First-principles data

Calculations on monoclinic Ta3VO10 (space group Pm) (external pressure of 2.5 GPa) with DFT (PBEsol) yield an average volume per atom of 13.2 A^3/atom.
With non-SCC DFTB+LJ (tight binding), we obtain for rhombohedral MoS2 a harmonic average of the effective mass of holes over crystal directions of 0.650 m_e. When MoS2 (2H, P63/mmc) is measured, the hole mass is 0.8 m_e (in the basal plane, 20 K, ARPES).
With WC, we obtain for cubic SrTaO3 (space group Pm-3m) (using the BaTaO3 cell parameters) an electronic density of states near the Fermi level (within about 0.2 eV) of 0.250 states/eV per atom.
With DFT (PBEsol), we obtain for NiAs-type NiTe an ab-plane ρ × λ of 9.536 10⁻¹⁶ Ω m² and a ρ × λ parallel to the c axis of 6.147 10⁻¹⁶ Ω m².
Calculations on tetragonal In2AlSb3 (space group I-4m2) with DFT-LDA (remark: doubtful: the gap is so narrow that the bands may be inverted) yield a harmonic average of the effective mass of holes over crystal directions of 0.052 m_e.
Calculations on rhombohedral AgCu2Al (space group R3m) (using the CoCu2Al cell parameters) with DFT (PBEsol) yield an ab-plane ρ × λ of 10.16 10⁻¹⁶ Ω m² and a ρ × λ parallel to the c axis of 9.682 10⁻¹⁶ Ω m².
Calculations on orthorhombic Sn3SiO8 (space group Pmmm) (ε_biax = -2% in the (010) plane) with AM05 yield a computed lowest direct band-gap energy E_dir of 0.918 eV.
With DFT-LDA, we obtain for monoclinic Ga8Te3Se3S2 (space group Pm) (remark: doubtful: it includes the strain energy of another functional's geometry) a formation enthalpy of -0.46 eV per atom.